Computed values

* cadmium(II) thiocyanate (P21/c): r²SCAN clamped-ion dielectric permittivity ε(∞) 3.45, lowest optical phonon frequency ω_opt(Γ) 42 1/cm, highest zone-centre vibrational frequency including the LO shift 2210 1/cm
* CsBrO3 (R3m): r²SCAN clamped-ion dielectric permittivity ε(∞) 2.72, lowest optical phonon frequency ω_opt(Γ) 75 1/cm, highest zone-centre vibrational frequency including the LO shift 832 1/cm, average frequency of the IR-active modes 94 1/cm
* beta-tellurium dioxide: HSE06 clamped-ion dielectric permittivity ε(∞) 3.97, lowest optical phonon frequency ω_opt(Γ) 20 1/cm, highest zone-centre vibrational frequency including the LO shift 817 1/cm [observed: TeO2 (alpha, tetragonal paratellurite, P41212): electronic permittivity 5.38 (single crystal, along c, 300 K, FT-IR reflectance)]
* TlAsTe2 (P2/c): r²SCAN clamped-ion dielectric permittivity ε(∞) 25.24, lowest optical phonon frequency ω_opt(Γ) -2 1/cm, highest zone-centre vibrational frequency including the LO shift 182 1/cm